At the r²SCAN+rVV10 level, Ni3TeO6 in R3 shows a vL of 6.90 km s⁻¹, a vT of 3.68 km s⁻¹ and a TD of 563 K.

At the PBE+D3 level, Mn4Nb2O9 in P-3c1 (remark: D3 may have made this false) shows a unit-cell edge length a of 5.293 angstrom and a lattice parameter c of 14.319 angstrom. In experiments on it, a = 5.327, c = 14.308 Å (powder, 295 K, X-ray diffraction).